We ran DFT (PBEsol) on In2Te3 (No. 109) (remark: without LO-TO splitting) and found that its ω_max(Γ) is 201 1/cm.
When ordered Cs0.5Rb0.25K0.25F (No. 10) is calculated with r2SCAN meta-GGA (remark: without LO-TO splitting), the ω_max(Γ) is 248 1/cm.
We ran DFT (PBEsol) on Cr3WSb8 (No. 89) (remark: without LO-TO splitting) and found that its ω_max(Γ) is 230 1/cm.
We ran r2SCAN meta-GGA on Ag2CdPbS4 (No. 121) (remark: without LO-TO splitting) and found that its ω_max(Γ) is 288 1/cm.
When CsMgCuSe2 (No. 67) is calculated with r2SCAN meta-GGA (remark: without LO-TO splitting), the ω_max(Γ) is 340 1/cm.
We ran HSE06 hybrid DFT on Li4RaSb2 (No. 166) (biaxially strained by +1% in the (0001) plane) (remark: without LO-TO splitting) and found that its ω_max(Γ) is 347 1/cm.
When delafossite LaCuO2 is calculated with DFT (PBEsol) (remark: without LO-TO splitting), the ω_max(Γ) is 650 1/cm. As measured, it has a highest zone-centre phonon of 652 cm⁻¹ (3-layer polytype, powder, Raman).
We ran DFT (PBEsol) on rock-salt BaTe (Fm-3m) (+1.5% biaxial strain in the (110) plane) (remark: without LO-TO splitting) and found that its ω_max(Γ) is 96 1/cm.